First-principles data

Calculations on LiIrS2 in R-3m with r2SCAN+D3(BJ) (remark: without LO-TO splitting) yield a highest phonon wavenumber at q = 0 (without LO–TO splitting) of 348 1/cm.
With DFT-PBEsol, we obtain for Ni7Cu in Fm-3m a calculated electronic band gap of 0.0 eV.
With SevenNet-0+D3(BJ) (machine-learned potential), we obtain for CsAg2I3 in Immm a formation energy of -0.9 eV/atom.
Calculations on GaBAs2 in P-4m2 (at 12 GPa) with PET-OMAD-S+D3(BJ) (machine-learned potential) yield a κ_l,avg (300 K) of 54.92 W m-1 K-1, an in-plane (⊥ c) lattice thermal conductivity at room temperature of 61.92 W m-1 K-1, a phonon thermal conductivity along the c-axis at room temperature of 40.90 W m-1 K-1 and a directionally averaged lattice thermal conductivity at room temperature without isotope scattering of 56.69 W m-1 K-1.
With r2SCAN+D4, we obtain for CsCaP in P4/nmm (under biaxial strain of -1% in the (001) plane) (remark: without LO-TO splitting) a highest phonon wavenumber at q = 0 (without LO–TO splitting) of 252 1/cm.
With GFN1-xTB (tight binding), we obtain for B1 lead selenide (under biaxial strain of -1% in the (110) plane) a cell volume per atom of 26 Å3/atom. In the lab, unstrained PbSe (Fm-3m) shows a volume of 28.45 Å³/atom (120 K, diffraction).
With DFT-PBEsol, we obtain for aluminum diboride in P6/mmm a N(E) within ~0.4 eV of E_F of 0.125 states/eV per atom, an intraband plasma frequency ω_p (isotropic average) of 9.097 eV, an intraband plasma frequency ω_p (E ∥ ab) of 8.428 eV, an ω_p ∥ c of 10.30 eV, a ρ × λ (directional average) of 8.900 10⁻¹⁶ Ω m² and a ρ_0λ within the basal plane of 10.65 10⁻¹⁶ Ω m².
Calculations on Li5AgIn2Al4Se12 in I-4 with DFT-HSE06 yield a calculated electronic band gap of 2.9 eV.
With DFT-PBEsol, we obtain for YZrCu2Al2 in P-6m2 a lowest optical phonon frequency at Γ (imaginary shown as negative) of 92.19 1/cm.
With MACE-MPA-0 (machine-learned potential), we obtain for Ti3PtN in Pm-3m a polycrystalline longitudinal elastic wave velocity v_l of 5.803 km s⁻¹, a transverse elastic wave velocity in the polycrystal of 2.908 km s⁻¹ and a Debye characteristic temperature from elastic data of 405.6 K.
Calculations on Sr2PtPd in Fm-3m with DFT-HSE06 yield a N(E) within ~0.2 eV of E_F of 0.119 states/eV per atom.
Calculations on NbAuPd in Cmme with DFT-PBEsol (remark: doubtful: it relaxed to a cell whose proportions differ from the given one's by over 8%) yield a B_0 of 195 GPa.
With DFT-PBEsol, we obtain for Bi2TaNbO8 in P2 a cell volume per atom of 13 Å3/atom.
Calculations on LaCo2In2B in P4/mmm with PBEsol+DMFT yield a largest lasting magnetic moment of any d shell in the paramagnetic regime of 0.418 μB, a largest unscreened (instantaneous) d-shell local moment of 1.460 μB and a quasiparticle mass renormalization of 1.614.
With DFT-PBEsol, we obtain for YRhCuZn in F-43m a cell volume per atom of 16 Å3/atom.
With HISS, we obtain for RuNiCu in P4mm (at the lattice parameters of CoNiCu) a calculated electronic band gap of 0.0 eV.